| formula | symmetry | measured | method | superconducting temperature by anisotropic Eliashberg theory [K] |
|---|---|---|---|---|
| ZrAs | Fm3̄m, no. 225 | - | anisotropic Eliashberg theory in PBEsol | 5.7 |
| pyrite-type PdAs₂ | - | - | anisotropic Eliashberg theory in PBEsol | 0.0 |
| Ti₅ON₄ | Immm, no. 71 | - | anisotropic Eliashberg theory in PBEsol | 20.1 |
| Ta₄N₅ | I4/m, no. 87 | - | anisotropic Eliashberg theory in PBEsol | 5.3 |
| In₅Au₃La₂ | Cmc2₁, no. 36 | - | anisotropic Eliashberg theory in PBEsol | 0.4 |
| Ni₆Pr₁₂Ge | Im3̄, no. 204 | - | anisotropic Eliashberg theory in PBEsol | 4.1 |
| Ti₃ON | R3c, no. 161 | - | anisotropic Eliashberg theory in PBEsol | 5.9 |
| CuLaSb₂ | P4/nmm, no. 129 | superconducting temperature = 1 K (by resistivity, magnetisation and heat capacity, on a single crystal) | anisotropic Eliashberg theory in PBEsol | 0.6 |